Q: What does SevenNet-l3i5 (machine-learned potential) give for hexagonal Co2BC in P-6m2?
A: The C44 is 170.6 GPa, the Poisson's ratio from the Hill-averaged bulk and shear moduli is 0.376, the polycrystalline longitudinal sound velocity is 9.055 km/s, the polycrystalline shear wave velocity is 4.035 km/s and the Debye temperature Θ_D from the average sound velocity is 676.3 K.

Task: estimate the PET-OMat-S (machine-learned potential) result for tetragonal Zr5GaSn2 in I4/mcm.
Answer: C44 28.39 GPa, Poisson's ratio from the Hill-averaged bulk and shear moduli 0.313, polycrystalline longitudinal sound velocity 4.771 km/s, polycrystalline shear wave velocity 2.489 km/s and Debye temperature Θ_D from the average sound velocity 297.3 K

Q: What does HSE06 hybrid DFT give for tetragonal HfNb2N in P4/nmm?
A: The C44 is 51.40 GPa, the Poisson's ratio from the Hill-averaged bulk and shear moduli is 0.355, the polycrystalline longitudinal sound velocity is 5.376 km/s, the polycrystalline shear wave velocity is 2.549 km/s and the Debye temperature Θ_D from the average sound velocity is 346.0 K.

Task: estimate the r2SCAN meta-GGA result for rocksalt aluminum monophosphide.
Answer: C44 48.79 GPa, Poisson's ratio from the Hill-averaged bulk and shear moduli 0.285, polycrystalline longitudinal sound velocity 7.845 km/s, polycrystalline shear wave velocity 4.305 km/s and Debye temperature Θ_D from the average sound velocity 566.8 K
As measured, AlP (F-43m) has a Debye temperature of 687 K (300 K).

Q: What does MACE-MPA-0 (machine-learned potential) give for Ta8Cr in I4/mmm?
A: The C44 is 48.64 GPa, the Poisson's ratio from the Hill-averaged bulk and shear moduli is 0.383, the polycrystalline longitudinal sound velocity is 4.210 km/s, the polycrystalline shear wave velocity is 1.836 km/s and the Debye temperature Θ_D from the average sound velocity is 238.0 K.

Q: What does PET-OMat-S (machine-learned potential) give for tetragonal Ti3MoCoAl5 in P4mm?
A: The C44 is 108.6 GPa, the Poisson's ratio from the Hill-averaged bulk and shear moduli is 0.287, the polycrystalline longitudinal sound velocity is 6.642 km/s, the polycrystalline shear wave velocity is 3.631 km/s and the Debye temperature Θ_D from the average sound velocity is 487.6 K.

Q: What does PET-OMat-S (machine-learned potential) give for rhombohedral In4Al3P6Sb in R3m?
A: The C44 is 29.08 GPa, the Poisson's ratio from the Hill-averaged bulk and shear moduli is 0.274, the Vickers hardness predicted by an empirical model is 4.936 GPa, the polycrystalline longitudinal sound velocity is 5.136 km/s, the polycrystalline shear wave velocity is 2.864 km/s and the Debye temperature Θ_D from the average sound velocity is 323.7 K.

Q: What does PET-OMat-S (machine-learned potential) give for tetragonal V4CrCo3 in P4/mmm?
A: The C44 is 78.65 GPa, the Poisson's ratio from the Hill-averaged bulk and shear moduli is 0.341, the polycrystalline longitudinal sound velocity is 6.287 km/s, the polycrystalline shear wave velocity is 3.087 km/s and the Debye temperature Θ_D from the average sound velocity is 448.6 K.

Task: estimate the SevenNet-0 (machine-learned potential) result for MgSc2SiN4 in I-42m.
Answer: C44 80.31 GPa, Poisson's ratio from the Hill-averaged bulk and shear moduli 0.333, polycrystalline longitudinal sound velocity 8.518 km/s, polycrystalline shear wave velocity 4.260 km/s and Debye temperature Θ_D from the average sound velocity 606.9 K

Task: estimate the PET-MAD-S 1.6 (machine-learned potential) result for trigonal AgLaPt2Al2 in P-3m1.
Answer: C44 37.73 GPa, Poisson's ratio from the Hill-averaged bulk and shear moduli 0.319, polycrystalline longitudinal sound velocity 3.986 km/s, polycrystalline shear wave velocity 2.056 km/s and Debye temperature Θ_D from the average sound velocity 255.8 K

Q: What does PET-OMat-S (machine-learned potential) give for hexagonal MgZr4InC2 in P-6m2?
A: The C44 is 34.25 GPa, the Poisson's ratio from the Hill-averaged bulk and shear moduli is 0.255, the polycrystalline longitudinal sound velocity is 5.331 km/s, the polycrystalline shear wave velocity is 3.056 km/s and the Debye temperature Θ_D from the average sound velocity is 380.2 K.

Task: estimate the SevenNet-0 (machine-learned potential) result for rhombohedral ScCuSe2 in R-3m.
Answer: C44 0.63 GPa and Poisson's ratio from the Hill-averaged bulk and shear moduli 0.420

Q: What does DFT (PBEsol) give for tetragonal MgSc2Fe in P4/mmm (remark: doubtful: differences from other cells or methods may come from unequal k-meshes, smearings or other settings)?
A: The C44 is 45.88 GPa.

Q: What does PET-OMAD-S (machine-learned potential) give for rhombohedral Ga6AlAsSb6 in R3m?
A: The C44 is 24.27 GPa, the Poisson's ratio from the Hill-averaged bulk and shear moduli is 0.270, the Vickers hardness predicted by an empirical model is 4.143 GPa, the polycrystalline longitudinal sound velocity is 4.034 km/s, the polycrystalline shear wave velocity is 2.266 km/s and the Debye temperature Θ_D from the average sound velocity is 247.9 K.

Q: What does EAM (force field) give for tetragonal ZrAu6Al in P4/mmm (remark: doubtful: it relaxed to a cell whose proportions differ from the given one's by over 8%)?
A: The C44 is 32.67 GPa, the Poisson's ratio from the Hill-averaged bulk and shear moduli is 0.430, the polycrystalline longitudinal sound velocity is 3.176 km/s, the polycrystalline shear wave velocity is 1.116 km/s and the Debye temperature Θ_D from the average sound velocity is 143.7 K.

Q: What does PET-OMat-S (machine-learned potential) give for KFeF6 in R-3?
A: The C44 is 6.38 GPa, the Poisson's ratio from the Hill-averaged bulk and shear moduli is 0.336, the polycrystalline longitudinal sound velocity is 3.078 km/s, the polycrystalline shear wave velocity is 1.528 km/s and the Debye temperature Θ_D from the average sound velocity is 206.0 K.

Task: estimate the MACE-MPA-0 (machine-learned potential) result for hexagonal VPtAl in P6_3/mmc.
Answer: C44 15.98 GPa, Poisson's ratio from the Hill-averaged bulk and shear moduli 0.393, polycrystalline longitudinal sound velocity 4.413 km/s, polycrystalline shear wave velocity 1.855 km/s and Debye temperature Θ_D from the average sound velocity 256.3 K

Q: What does PET-OMat-S (machine-learned potential) give for tetragonal Ag2MgSiTe4 in I-4?
A: The C44 is 19.79 GPa, the Poisson's ratio from the Hill-averaged bulk and shear moduli is 0.334, the polycrystalline longitudinal sound velocity is 3.386 km/s, the polycrystalline shear wave velocity is 1.692 km/s and the Debye temperature Θ_D from the average sound velocity is 178.1 K.

Q: What does PET-OMAD-S (machine-learned potential) give for Cu3NbSe4 in I-42m?
A: The C44 is 17.47 GPa, the Poisson's ratio from the Hill-averaged bulk and shear moduli is 0.409, the polycrystalline longitudinal sound velocity is 4.008 km/s, the polycrystalline shear wave velocity is 1.575 km/s and the Debye temperature Θ_D from the average sound velocity is 192.3 K.

Q: What does rVV10 give for tetradymite-type Sb2SeTe2 in R-3m?
A: The C44 is 21.42 GPa and the Poisson's ratio from the Hill-averaged bulk and shear moduli is 0.254.

Q: What does SevenNet-l3i5 (machine-learned potential) give for hexagonal Hf6CdBi2 in P-62m (remark: doubtful: it relaxed to a cell whose proportions differ from the given one's by over 8%)?
A: The C44 is 42.81 GPa, the Poisson's ratio from the Hill-averaged bulk and shear moduli is 0.394, the polycrystalline longitudinal sound velocity is 3.341 km/s, the polycrystalline shear wave velocity is 1.397 km/s and the Debye temperature Θ_D from the average sound velocity is 166.3 K.

Task: estimate the PET-OMAD-S (machine-learned potential) result for tetragonal Sc2PdCu in P4/mmm.
Answer: C44 52.42 GPa, Poisson's ratio from the Hill-averaged bulk and shear moduli 0.320, polycrystalline longitudinal sound velocity 4.951 km/s, polycrystalline shear wave velocity 2.549 km/s and Debye temperature Θ_D from the average sound velocity 330.8 K

Q: What does DFT (PBEsol) give for cubic Ba2CoMoO6 in Fm-3m?
A: The C44 is 88.86 GPa, the highest spin moment of any atom is 2.596 μ_B, the Poisson's ratio from the Hill-averaged bulk and shear moduli is 0.308, the polycrystalline longitudinal sound velocity is 5.917 km/s, the polycrystalline shear wave velocity is 3.114 km/s and the Debye temperature Θ_D from the average sound velocity is 443.9 K.
Experiment gives Ba2CoMoO6 (Fm-3m) an ordered moment of 2 μB (for Co, 4 K, neutron diffraction).

Task: estimate the MACE-MPA-0 (machine-learned potential) result for In3Al2BSb6 in P3m1.
Answer: C44 16.98 GPa, Poisson's ratio from the Hill-averaged bulk and shear moduli 0.321, Vickers hardness predicted by an empirical model 2.938 GPa, polycrystalline longitudinal sound velocity 3.813 km/s, polycrystalline shear wave velocity 1.957 km/s and Debye temperature Θ_D from the average sound velocity 207.6 K

Q: What does r2SCAN+rVV10 give for trigonal WPtSe2Te2 in P-3m1 (remark: doubtful: differences from other cells or methods may come from unequal k-meshes, smearings or other settings)?
A: The C44 is 14.27 GPa.

Q: What does DFT-LDA give for Cs2NbVS4 in P-6m2?
A: The C44 is 49.70 GPa, the Poisson's ratio from the Hill-averaged bulk and shear moduli is 0.243, the polycrystalline longitudinal sound velocity is 5.256 km/s, the polycrystalline shear wave velocity is 3.062 km/s and the Debye temperature Θ_D from the average sound velocity is 370.2 K.

Q: What does EAM (force field) give for tetragonal Cu5PtNi2 in I4/mmm?
A: The C44 is 94.17 GPa, the Poisson's ratio from the Hill-averaged bulk and shear moduli is 0.321, the polycrystalline longitudinal sound velocity is 4.632 km/s, the polycrystalline shear wave velocity is 2.377 km/s and the Debye temperature Θ_D from the average sound velocity is 350.8 K.

Task: estimate the DFT (PBEsol) result for Mn4CuTe8 in F-43m.
Answer: C44 18.72 GPa, highest spin moment of any atom 2.939 μ_B, Poisson's ratio from the Hill-averaged bulk and shear moduli 0.288, polycrystalline longitudinal sound velocity 3.055 km/s, polycrystalline shear wave velocity 1.667 km/s and Debye temperature Θ_D from the average sound velocity 191.9 K

Q: What does PET-MAD-S 1.6 (machine-learned potential) give for trigonal Fr3RbNa2BiAs in P3m1?
A: The C44 is 7.69 GPa, the Poisson's ratio from the Hill-averaged bulk and shear moduli is 0.215, the polycrystalline longitudinal sound velocity is 2.049 km/s, the polycrystalline shear wave velocity is 1.234 km/s and the Debye temperature Θ_D from the average sound velocity is 113.6 K.

Task: estimate the PET-MAD-S 1.6+D3(BJ) (machine-learned potential) result for tetragonal Cd4MgS5 in I-4m2.
Answer: C44 23.72 GPa, Poisson's ratio from the Hill-averaged bulk and shear moduli 0.387, polycrystalline longitudinal sound velocity 4.353 km/s, polycrystalline shear wave velocity 1.872 km/s and Debye temperature Θ_D from the average sound velocity 217.0 K

Q: What does r2SCAN meta-GGA give for trigonal SrTlO6I in P312?
A: The C44 is 36.11 GPa, the Poisson's ratio from the Hill-averaged bulk and shear moduli is 0.317, the polycrystalline longitudinal sound velocity is 4.625 km/s, the polycrystalline shear wave velocity is 2.395 km/s and the Debye temperature Θ_D from the average sound velocity is 321.3 K.

Q: What does PET-OMat-S (machine-learned potential) give for tetragonal Sc3Ni2Hg in P4/mmm?
A: The C44 is 46.24 GPa, the Poisson's ratio from the Hill-averaged bulk and shear moduli is 0.303, the polycrystalline longitudinal sound velocity is 4.618 km/s, the polycrystalline shear wave velocity is 2.457 km/s and the Debye temperature Θ_D from the average sound velocity is 312.7 K.